compound & symmetry & case & theory & remark & result & measured \\
\hline
C$_{8}$H$_{6}$BrN$_{3}$O$_{2}$ & P$\bar{1}$ & - & r2SCAN+D3(BJ) & - & calculated smallest direct gap 3.205 eV & - \\
As$_{2}$O$_{3}$ & P6$_{3}$mc & pressurized to 12 GPa & DFT-r2SCAN & - & volume 11 Å³/atom & As2O3 (P21/c) at ambient pressure: volume 15.30 Å³/atom (diffraction) \\
ZrCu2Sb & P63/mmc & - & HSE12 & - & calculated band gap 0.0 eV & - \\
Sn6S5 & C2/m & -1.6% uniaxial strain along [001] & DFT-r2SCAN & - & longest distance from S to its first shell of neighbours 3.391 Å; mean transverse strain 0.695 % & - \\
Zr2CdN & Cmcm & on the lattice of Zr2ZnN & N12 & - & density of states within about 0.2 eV of the Fermi level 0.494 states/eV per atom & - \\
V$_{5}$W$_{3}$Pd$_{4}$ & I4mm & I4mm-ordered, unlike-pair fraction 67% & r2SCAN+SOC & doubtful: it includes the strain energy of another functional's geometry & energy relative to the I4mm order with 50% unlike pairs -43.60 meV/atom & - \\
HfTiAg & I4mm & - & DFT-HSE06 & doubtful: it includes the strain energy of another functional's geometry & energy of formation 0.0 eV/atom & - \\
In3AlP2Sb2 & Cm & - & DFT-PBEsol & - & volume 28 Å³/atom & - \\